Calculated properties

r2SCAN meta-GGA predicts that Cd$_{3}$Mg$_{2}$S$_{5}$ (Imm2) (+1% biaxial strain in the (100) plane) has a lattice constant a of 4.056 Å, a lattice constant b of 20.68 Å, a lattice constant c of 5.843 Å, a density of 3.700 g/cm³, a mean distance to the nearest neighbour of 2.497 Å and a shortest distance from Cd to its first shell of neighbours of 2.546 Å. r2SCAN meta-GGA gives GaN$_{4}$Sc$_{3}$ (Cmmm) a lattice constant a of 6.233 Å, a lattice constant b of 8.995 Å, a lattice constant c of 3.142 Å, a density of 4.912 g/cm³, a mean distance to the nearest neighbour of 2.198 Å and a shortest distance from Ga to its first shell of neighbours of 2.171 Å. HSE06+D3 gives ClH$_{3}$O (R3m) a lattice constant a of 4.827 Å, a density of 1.555 g/cm³, a mean distance to the nearest neighbour of 1.193 Å and a mean distance from Cl to its 3 nearest neighbours of 1.922 Å. r2SCAN meta-GGA predicts that Cr$_{4}$Ru (I4/m) (-2% biaxial strain in the (001) plane) has a lattice constant a of 6.309 Å, a lattice constant c of 2.902 Å, a density of 8.887 g/cm³, a mean distance to the nearest neighbour of 2.446 Å, a shortest distance from Cr to its first shell of neighbours of 2.426 Å and a longest distance from Cr to its first shell of neighbours of 2.930 Å. r2SCAN meta-GGA gives GeHfN$_{4}$Sn$_{2}$ (Cm) (+2% uniaxial strain along [010]) a lattice constant a of 9.394 Å, a lattice constant b of 5.966 Å, a lattice constant c of 5.260 Å, a density of 7.250 g/cm³, a mean distance to the nearest neighbour of 1.979 Å and a shortest distance from Ge to its first shell of neighbours of 1.828 Å. r2SCAN meta-GGA gives CGe (R-3m) (-1.5% biaxial strain in the (10-10) plane) a lattice constant a of 3.226 Å, a lattice constant c of 16.15 Å, a density of 5.848 g/cm³, a mean distance to the nearest neighbour of 1.771 Å, a shortest distance from Ge to its first shell of neighbours of 1.979 Å and a longest distance from Ge to its first shell of neighbours of 1.992 Å. HSE06 hybrid DFT predicts that Al$_{2}$N$_{3}$Sc (P-6m2) (-1.5% uniaxial strain along [1-100]) has a lattice constant a of 3.437 Å, a lattice constant c of 12.73 Å, a density of 3.553 g/cm³, a mean distance to the nearest neighbour of 1.986 Å, a shortest distance from Al to its first shell of neighbours of 1.970 Å and a longest distance from Al to its first shell of neighbours of 2.189 Å. DFT (PBEsol) predicts that CuP$_{2}$Y (I-4m2) has a lattice constant a of 3.836 Å, a lattice constant c of 9.274 Å, a density of 5.219 g/cm³ and a mean distance to the nearest neighbour of 2.413 Å. r2SCAN meta-GGA predicts that AgAl$_{3}$As$_{2}$Se$_{2}$ (P-4m2) has a lattice constant a of 3.991 Å, a lattice constant c of 11.95 Å, a density of 4.332 g/cm³ and a mean distance to the nearest neighbour of 2.464 Å. DFT (PBEsol) gives AuGaSnZr (P-1) a lattice constant a of 4.021 Å, a lattice constant b of 4.208 Å, a lattice constant c of 4.449 Å, a density of 10.51 g/cm³, a mean distance to the nearest neighbour of 2.910 Å and a mean distance from Au to its 12 nearest neighbours of 2.990 Å. r2SCAN meta-GGA predicts that AsBiGa$_{2}$ (I-42d) has a lattice constant a of 6.016 Å, a lattice constant c of 11.93 Å, a density of 6.515 g/cm³ and a mean distance to the nearest neighbour of 2.542 Å. r2SCAN meta-GGA predicts that palmierite-type Ba$_{3}$Nb$_{2}$O$_{8}$ (R-3m) has a lattice constant a of 6.062 Å, a lattice constant c of 21.36 Å, a density of 5.319 g/cm³, a mean distance to the nearest neighbour of 2.030 Å, a shortest distance from Nb to its first shell of neighbours of 1.836 Å and a longest distance from Nb to its first shell of neighbours of 1.852 Å. Experimentally, it has a = 6.048, c = 21.289 Å (diffraction). r2SCAN meta-GGA predicts that AsBiSb$_{2}$Sc$_{4}$ (P2/m) (-3.6% biaxial strain in the (001) plane) has a lattice constant a of 6.857 Å, a lattice constant b of 3.953 Å, a lattice constant c of 7.334 Å, a density of 6.217 g/cm³, a mean distance to the nearest neighbour of 2.828 Å and a shortest distance from Sb to its first shell of neighbours of 2.841 Å. r2SCAN meta-GGA gives Fr2WOCl5 (I4mm) (at 8 GPa) a lattice constant a of 6.585 Å, a lattice constant c of 9.828 Å, a density of 6.414 g/cm³, a mean distance to the nearest neighbour of 2.443 Å, a shortest distance from Fr to its first shell of neighbours of 3.296 Å and a longest distance from Fr to its first shell of neighbours of 3.393 Å. r2SCAN meta-GGA gives HfMnRhRu (F-43m) a lattice constant a of 6.275 Å, a density of 11.76 g/cm³ and a mean distance to the nearest neighbour of 2.717 Å. r2SCAN+D3(BJ) predicts that HfSn3SSe7 (P3m1) (+1.2% biaxial strain in the (0001) plane) has a lattice constant a of 3.831 Å, a lattice constant c of 24.55 Å, a density of 5.957 g/cm³, a mean distance to the nearest neighbour of 2.691 Å, a shortest distance from Hf to its first shell of neighbours of 2.685 Å and a longest distance from Hf to its first shell of neighbours of 2.686 Å. r2SCAN meta-GGA gives B2 CoFe (Pm-3m) (-1% biaxial strain in the (111) plane) a lattice constant a of 2.824 Å, a density of 8.466 g/cm³, a mean distance to the nearest neighbour of 2.437 Å, a shortest distance from Fe to its first shell of neighbours of 2.437 Å, a longest distance from Fe to its first shell of neighbours of 2.470 Å and a strain normal to the (111) plane of 0.502 %. In the lab, unstrained CoFe (wairauite, Pm-3m) shows a density of 8.23 g/cm³ (calculated from X-ray cell). In the lab, unstrained CoFe (B2, Pm-3m) shows a = 2.85 Å (298 K). r2SCAN+D3(BJ) gives Mo$_{3}$S$_{4}$Te$_{4}$Ti (P3m1) (-0.5% uniaxial strain along [11-20]) a lattice constant a of 3.382 Å, a lattice constant c of 26.39 Å, a density of 6.211 g/cm³, a mean distance to the nearest neighbour of 2.543 Å, a shortest distance from S to its first shell of neighbours of 2.369 Å and a longest distance from S to its first shell of neighbours of 2.461 Å. rVV10 gives Hf$_{2}$Se$_{4}$SnTe$_{2}$ (P3m1) a lattice constant a of 3.897 Å, a lattice constant c of 19.41 Å, a density of 6.811 g/cm³ and a mean distance to the nearest neighbour of 2.781 Å. r2SCAN meta-GGA gives La$_{6}$OSTe$_{4}$ (C2/m) (at 4 GPa) a lattice constant a of 23.15 Å, a lattice constant b of 4.180 Å, a lattice constant c of 7.281 Å, a density of 6.902 g/cm³, a mean distance to the nearest neighbour of 2.934 Å and a shortest distance from O to its first shell of neighbours of 2.637 Å. r2SCAN meta-GGA predicts that SnZr$_{3}$ (Pmmn) has a lattice constant a of 5.141 Å, a lattice constant b of 6.110 Å, a lattice constant c of 5.710 Å, a density of 7.265 g/cm³ and a mean distance to the nearest neighbour of 3.053 Å. r2SCAN+D3(BJ) predicts that GaIn$_{5}$S$_{3}$Se$_{3}$ (P3m1) has a lattice constant a of 3.900 Å, a lattice constant c of 24.69 Å, a density of 4.989 g/cm³, a mean distance to the nearest neighbour of 2.553 Å, a shortest distance from In to its first shell of neighbours of 2.526 Å and a longest distance from In to its first shell of neighbours of 2.792 Å. rVV10 predicts that Pt$_{2}$S$_{3}$Se$_{5}$Ti$_{2}$ (Pm) (+0.75% uniaxial strain along [001]) has a lattice constant a of 6.296 Å, a lattice constant b of 3.636 Å, a lattice constant c of 11.31 Å, a density of 6.264 g/cm³, a mean distance to the nearest neighbour of 2.501 Å and a shortest distance from S to its first shell of neighbours of 2.445 Å. DFT (PBEsol) predicts that BrClPb$_{3}$S$_{2}$ (Cm) has a lattice constant a of 13.84 Å, a lattice constant b of 4.168 Å, a lattice constant c of 7.805 Å, a density of 6.043 g/cm³, a mean distance to the nearest neighbour of 2.836 Å and a β of the conventional cell of 102.2 °.